{"compound": "fcc metallic silver", "method": "GGA-PBE", "atomic volume [A^3/atom]": 17.8, "measured": "volume = 17.05 Å³/atom (293 K, diffraction)"}